Task: estimate the CHGNet 0.3.0 (machine-learned potential) result for cubic perovskite KNbO3 (-2% equibiaxial strain in (001)).
Answer: strain energy E_s 13.66 meV per atom and mean biaxial stress (tension positive) -8.450 GPa

Q: What does r2SCAN give for ordered Sn0.125Si0.375Ge0.5 (Pmm2) (-4.5% equibiaxial strain in (001))?
A: The a-axis lattice constant is 3.834 Å, the b is 7.683 Å, the unit cell dimension c is 5.868 Å, the crystal density is 4.740 g/cm3, the average nearest-neighbour interatomic distance is 2.382 Å and the shortest center-to-vertex distance in the Sn coordination polyhedron is 2.557 Å.

Q: What does PBEsol give for CuScO2 (P-6m2)?
A: The volume per atom is 12.0 Å^3/atom.
In the lab, CuScO2 (P63/mmc) shows a volume of 12.77 Å³/atom (100 K, diffraction).

Task: estimate the HSE06 result for Ba2PbSnO6 (Fm-3m).
Answer: theoretical direct gap E_g,dir 0.854 eV

Q: What does Stillinger-Weber (force field) give for Zn6S4SeTe (P3m1)?
A: The Hill-averaged shear modulus G_H is 35.28 GPa, the polycrystalline Young's modulus (Hill) is 94.66 GPa, the elastic stiffness c11 is 167.0 GPa, the elastic stiffness c12 is 84.81 GPa, the elastic stiffness c13 is 67.20 GPa and the elastic stiffness c33 is 134.0 GPa.

Task: estimate the PET-OMat-S (machine-learned potential) result for WRu2 (P-3m1).
Answer: min. optical phonon freq. at Γ (imag. as negative) -101.8 cm^-1

Task: estimate the MACE-MPA-0 (machine-learned potential) result for Li4BaN2 (I41/amd) (remark: without LO-TO splitting).
Answer: highest phonon wavenumber at q = 0 (without LO–TO splitting) 631 cm^-1

Task: estimate the PBEsol result for ZrNbCN (P4/mmm).
Answer: DOS within ~0.2 eV of E_F 0.359 states/eV per atom and mean carrier speed at the Fermi energy 7.824 10⁵ m/s

Q: What does PET-OMat-S (machine-learned potential) give for Ti2MoAlC2 (P63mc) (-1% biaxial strain in the (11-20) plane)?
A: The strain energy E_s is 3.099 meV per atom and the mean biaxial stress (tension positive) is -4.034 GPa.

Task: estimate the PBE+U result for elpasolite Rb2KFeF6.
Answer: volume per atom 18.4 Å^3/atom
In the lab, it shows a volume of 17.44 Å³/atom (293 K, diffraction).

Q: What does PBEsol give for VMnAg5 (Cm) (+1.12% shear, axes [010] and [001]) (remark: not the ground state)?
A: The net magnetic moment μ is 0.94 μB/atom.

Task: estimate the HSE06@PBE result for Sr2HfSnO6 (C2/m) (+2% biaxial strain in the (001) plane).
Answer: theoretical band gap E_g 5.28 eV

Q: What does LDA give for cubic SrF2 (Fm-3m)?
A: The electron effective mass m* is 0.50 mₑ.

Q: What does PBEsol give for a sheet of Sn2Pt2S4Te3Se (remark: doubtful)?
A: The valence band maximum below the vacuum level is 4.71 eV.

Q: What does WC give for TiCrB3 (Cmcm)?
A: The DOS within ~0.2 eV of E_F is 0.479 states/eV per atom, the spin polarization near E_F is 40.30 % and the largest local magnetic moment (spin contribution) is 1.026 μB.

Q: What does PBEsol give for MnB2 (P6/mmm) (+0.8% equibiaxial strain in (0001))?
A: The DOS within ~0.4 eV of E_F is 0.256 states/eV per atom, the largest local magnetic moment (spin contribution) is 2.130 μB, the strain energy E_s is 1.875 meV per atom and the mean biaxial stress (tension positive) is 5.181 GPa.
When unstrained MnB2 (P6/mmm) is measured, the ordered moment is 2.6 μB (for Mn, 77 K).

Task: estimate the PBEsol result for Na3AlCSe (Ima2) (+1% equibiaxial strain in (001)).
Answer: a-axis lattice constant 5.789 Å, b 12.81 Å, unit cell dimension c 6.530 Å, crystal density 2.564 g/cm3, average nearest-neighbour interatomic distance 2.433 Å and shortest center-to-vertex distance in the Se coordination polyhedron 2.699 Å

Task: estimate the PBEsol result for Cd3Sc2O6 (R3m).
Answer: reciprocal of the direction-averaged inverse hole effective mass 0.789 mₑ

Task: estimate the r2SCAN result for NbMoO4 (C2/m) (-2.4% equibiaxial strain in (010)).
Answer: DOS within ~0.4 eV of E_F 0.242 states/eV per atom, strain energy E_s 20.72 meV per atom and mean biaxial stress (tension positive) -12.63 GPa

Task: estimate the r2SCAN result for Y2MnNiPb2 (P-4m2).
Answer: electronic DOS g(E_F) 0.256 states/eV per atom, spin polarization near E_F 2.31 % and largest local magnetic moment (spin contribution) 3.970 μB

Task: estimate the revPBE result for cubic TiAl3.
Answer: theoretical band gap E_g 0.00 eV
When TiAl3 (phase not stated) is measured, the band gap is 0 eV (metallic, no gap).

Task: estimate the PBE result for a 2D form of CuO.
Answer: DOS within ~0.4 eV of E_F 0.439 states/eV per atom

Q: What does PBEsol give for LiBi (P4/mmm) (under an applied pressure of 1 GPa) (remark: doubtful)?
A: The DOS within ~0.2 eV of E_F is 0.314 states/eV per atom.

Task: estimate the PBE result for Nd2Ni3Ge2 (Pmma).
Answer: volume per atom 18.5 Å^3/atom

Q: What does optB88-vdW give for PtPdSi (P63/mmc)?
A: The heat of formation is -0.32 eV per atom.

Task: estimate the WC result for CoAg2Cu5 (P3m1) (-1.5% uniaxial strain along [1-100]).
Answer: DOS within ~0.2 eV of E_F 0.487 states/eV per atom, spin polarization near E_F -37.71 %, largest local magnetic moment (spin contribution) 1.669 μB, strain energy E_s 1.401 meV per atom and uniaxial normal stress (compression negative) -2.412 GPa

Task: estimate the PBE result for Cd2Zn2PbGeO8 (Pmm2) (+4.5% shear strain between [100] and [010]).
Answer: strain energy E_s 2.648 meV per atom and shear stress 1.433 GPa

Task: estimate the LDA result for TiS2 (P42/nmc) (under an applied pressure of 4 GPa).
Answer: volume per atom 16.5 Å^3/atom
As measured, TiS2 (C2/m) at ambient pressure has a volume of 39.12 Å³/atom (diffraction).

Task: estimate the PBE result for ordered Cd0.5Zn0.5O (P-4m2).
Answer: incompressibility 109 GPa

Q: What does r2SCAN give for PbSiAs2 (P3m1)?
A: The DOS within ~0.2 eV of E_F is 0.266 states/eV per atom and the mean carrier speed at the Fermi energy is 7.044 10⁵ m/s.

Task: estimate the PBEsol result for MgCuO2 (P-6m2) (remark: doubtful: the cell is unstable against strain in DFT).
Answer: elastic stiffness c11 136.9 GPa, elastic stiffness c12 183.4 GPa, elastic stiffness c13 99.70 GPa, elastic stiffness c33 311.4 GPa and elastic stiffness c44 75.12 GPa

Q: What does PBE give for AuCu2Sn (Amm2) (+1% biaxial strain in the (001) plane)?
A: The distance from Sn to its farthest first-shell neighbor is 3.090 Å and the (001) out-of-plane strain is -1.774 %.